{"compound": "SrAgZnGa2", "space_group": "I-4m2", "method": "GAM", "atomic volume [A^3/atom]": 23.1}
{"compound": "RbCuS", "space_group": "I4/mmm", "system": "started as I4/mmm", "method": "MS-PBEl", "atomic volume [A^3/atom]": 34.8}
{"compound": "Hg5S2Se3", "space_group": "R3m", "method": "r2SCAN+SOC", "atomic volume [A^3/atom]": 27.8}
{"compound": "InGa4As2P3", "space_group": "R3m", "method": "GFN1-xTB (tight binding)", "atomic volume [A^3/atom]": 23.4}
{"compound": "CdHgZn2Se4", "space_group": "P3m1", "system": "under 4 GPa pressure", "method": "Stillinger-Weber (force field)", "atomic volume [A^3/atom]": 23.7}
{"compound": "CaCu3B2", "space_group": "P6/mmm", "method": "SevenNet-l3i5 (machine-learned potential)", "atomic volume [A^3/atom]": 11.9}
{"compound": "Cs4TlICl4", "space_group": "I4/m", "method": "DFT (r2SCAN)", "atomic volume [A^3/atom]": 43.6}
{"compound": "ScAlN2", "space_group": "R-3m", "system": "under 5 GPa pressure", "method": "DFT (PBEsol)", "atomic volume [A^3/atom]": 9.5}
{"compound": "Ga4Al2N4SbP", "space_group": "Cm", "system": "-1.5% biaxial strain in the (100) plane", "method": "DFT (r2SCAN)", "atomic volume [A^3/atom]": 14.3}
{"compound": "wolframite indium orthotantalate", "method": "PET-OMAD-S (machine-learned potential)", "atomic volume [A^3/atom]": 12.1, "expt.": "volume 11.98 Å³/atom (diffraction)"}
{"compound": "Sn2SiGe5", "space_group": "Cm", "method": "DFT (LDA)", "atomic volume [A^3/atom]": 24.8}
{"compound": "Sr2InTaO6", "space_group": "C2/m", "method": "OFR2", "atomic volume [A^3/atom]": 13.4, "expt.": "volume 13.61 Å³/atom (diffraction)"}
{"compound": "zirconium disilicide", "space_group": "Cmcm", "system": "under 3 GPa pressure", "method": "DFT (r2SCAN)", "atomic volume [A^3/atom]": 16.4, "expt.": "ZrSi2 (Cmcm) at ambient pressure: volume 16.79 Å³/atom (diffraction)"}
{"compound": "CsLiMnTe2", "space_group": "I-4m2", "method": "LC-ωPBE", "remark": "not the ground state", "atomic volume [A^3/atom]": 32.5}
{"compound": "InB3P2As2", "space_group": "Amm2", "method": "optB88-vdW", "atomic volume [A^3/atom]": 16.5}
{"compound": "Ti2Co3Al", "space_group": "Cmmm", "method": "EAM (force field)", "atomic volume [A^3/atom]": 14.0}